DFT results

1. RbBeP (space group P-6m2): DD-RSH-CAM calculated smallest direct gap 1.972 eV
2. Ca1 Pd1 Ru1 Si2 (space group I-4m2): MACE-MPA-0 (machine-learned potential) elastic constant C44 51.09 GPa, Poisson's ratio (Hill average) 0.301, longitudinal speed of sound in a polycrystal 5.443 km/s, transverse speed of sound in a polycrystal 2.902 km/s, elastic Debye temperature 374.3 K
3. In2 Mn1 S2 Se2 (space group P1): SevenNet-l3i5 (machine-learned potential) volume 27.4 Å³/atom
4. Au1 Mg1 Se4 Zn2 (space group I-42m): HISS calculated band gap 0.00 eV
5. hexagonal close-packed ruthenium, uniaxial [1-100] strain of +2%, laterally clamped: PET-MAD-S 1.6 (machine-learned potential) energy relative to the unstrained cell 7.441 meV/atom, uniaxial stress, positive in tension 8.740 GPa
6. ordered Ga0.75Al0.25P0.5As0.5 (space group Fmm2), under +3.6% shear between [010] and [001]: TM (remark: doubtful: the cell isn't fully relaxed) energy relative to the unstrained cell 4.870 meV/atom, shear stress 2.229 GPa
7. Ga1 La1 Se2 (space group P21): optB88-vdW calculated smallest direct gap 0.862 eV
8. In5N4Sb (space group R3m): r2SCAN meta-GGA density 6.671 g/cm³, mean distance to the nearest neighbour 2.231 Å, lattice constant a 3.492 Å, lattice constant c 53.17 Å, mean distance from the N site to its 4 nearest neighbours 2.157 Å
9. O3-sodium cobalt oxide, -1% (0001) biaxial strain: r2SCAN meta-GGA calculated band gap 1.77 eV
10. MgMoO4 (magnesium molybdate) (space group Cmcm): r2SCAN meta-GGA calculated smallest direct gap 4.319 eV [measured: MgMoO4 (C2/m): band gap 4.97 eV (single crystal, optical absorption edge)]
11. scheelite-type BaWO4 (space group I41/a), -2% biaxial strain in the (001) plane: GGA-PBEsol energy relative to the unstrained cell 4.788 meV/atom, mean in-plane stress, positive in tension -2.391 GPa
12. C1 Ge2 Sn3 (space group I-4m2), +2% uniaxial strain parallel to [001]: HSE12s density of states within about 0.2 eV of the Fermi level 0.068 states/eV per atom, energy relative to the unstrained cell 2.747 meV/atom, uniaxial stress, positive in tension 1.813 GPa
13. Mn1 Pt1 Te4 (space group P2/m): r²SCAN+rVV10 (remark: not the ground state) mean distance from the Pt site to its 6 nearest neighbours 2.698 Å
14. Na4H2O2BrCl (space group Pm), -3% uniaxial strain along [010], other dimensions held: CAM-B3LYP lowest optical phonon at the zone centre (negative if imaginary) 68.94 cm⁻¹
15. NiPtAl2 (space group I-4m2), on the lattice of NiCuAl2: r2SCAN meta-GGA density of states within about 0.2 eV of the Fermi level 0.232 states/eV per atom, mean Fermi velocity 8.080 10⁵ m/s, largest spin moment on one atom 0.000 μB
16. ordered Sn0.5Ge0.5S0.75Se0.25 (space group Cm), -1% (001) biaxial strain: r2SCAN meta-GGA (remark: doubtful: it relaxed to a cell whose proportions differ from the given one's by over 8%) lowest optical phonon at the zone centre (negative if imaginary) 57.72 cm⁻¹
17. perovskite lanthanum scandate, +1.2% uniaxial strain parallel to [010]: HSE06 hybrid DFT calculated band gap 5.85 eV [measured: unstrained LaScO3 (Pnma): band gap 6.0 eV (onset of optical conductivity)]
18. ordered Ta0.5Nb0.5Mo4 (space group P-1): BLYP density of states within about 0.4 eV of the Fermi level 0.559 states/eV per atom
19. In1 Lu1 Ni4 (space group F-43m): DFT-LDA density of states within about 0.2 eV of the Fermi level 0.711 states/eV per atom
20. Cu3 Ni2 (space group P-3m1): MACE-MPA-0 (machine-learned potential) lowest optical phonon at the zone centre (negative if imaginary) 63.75 cm⁻¹
21. ordered Ga0.75Al0.25As0.25Sb0.5P0.25 (space group Pm): r2SCAN meta-GGA electron effective mass 0.17 m_e
22. K2YScTe4 (space group P2/m): HSE06 hybrid DFT calculated band gap 1.77 eV
23. Au6 Ga1 Si1 Sr4 (space group Fmm2): HSE12s+SOC density of states within about 0.4 eV of the Fermi level 0.386 states/eV per atom
24. B2 N1 P1 (space group R3m): WC volume 8.8 Å³/atom